First-principles data

| formula | space group | case | functional | result | expt. |
|---|---|---|---|---|---|
| YIrSeS2 | Pnma | gap: HSE06, wavelength: 800, thickness: 500 | an independent-particle absorption spectrum (r2SCAN, shifted to HSE06's gap) | calculated offset of the absorption edge above Eg 0.19 eV; real refractive index (800 nm) 3.63; refractive-index anisotropy at 800 nm 0.502 | - |
| monoclinic MgWO₄ | C2/m | gap: own, wavelength: 589, thickness: 500 | r2SCAN | calculated offset of the absorption edge above Eg 0.52 eV; calculated Kane parameter Ep for the transition across the lowest direct bandgap 0.00 eV; real refractive index (589 nm) 2.08; refractive-index anisotropy at 589 nm 0.098 | MgWO4 (P2/c): refractive index = 2.0478 (at 633 nm, middle principal value, prism coupler) |
| orthorhombic Li₂FeRhO₄ | Imma | gap: HSE06, wavelength: 193, thickness: 500 | an independent-particle absorption spectrum (r2SCAN+U, shifted to HSE06's gap) | calculated offset of the absorption edge above Eg 0.06 eV; real refractive index (193 nm) 3.12; refractive-index anisotropy at 193 nm 0.529 | - |
| tetragonal Pb₂TiO₄ | P4₂/mbc | - | an independent-particle absorption spectrum (r2SCAN, shifted to HSE06's gap) | calculated offset of the absorption edge above Eg 0.32 eV; refractive-index anisotropy at 589 nm 0.042; real refractive index (589 nm) 2.51 | - |
| orthorhombic Ca₇Si₃O | Cmcm | - | an independent-particle absorption spectrum (r2SCAN, shifted to HSE06's gap) | calculated offset of the absorption edge above Eg 0.01 eV | - |
| Ba2ZrPoO6 | Fm-3m | - | an independent-particle absorption spectrum (r2SCAN, shifted to HSE06's gap) | calculated offset of the absorption edge above Eg 0.05 eV; refractive-index anisotropy at 589 nm 0.000; real refractive index (589 nm) 2.25 | - |
| 2H delafossite CuFeO₂ | - | gap: HSE06, wavelength: 589, thickness: 30 | an independent-particle absorption spectrum (r2SCAN+U, shifted to HSE06's gap) | calculated offset of the absorption edge above Eg 0.15 eV; real refractive index (589 nm) 3.60; refractive-index anisotropy at 589 nm 0.364 | - |
| trigonal InTeBr | P3m1 | - | an independent-particle absorption spectrum (r2SCAN+rVV10, shifted to HSE06's gap) | calculated offset of the absorption edge above Eg 0.02 eV; refractive-index anisotropy at 589 nm 0.244; real refractive index (589 nm) 2.68 | - |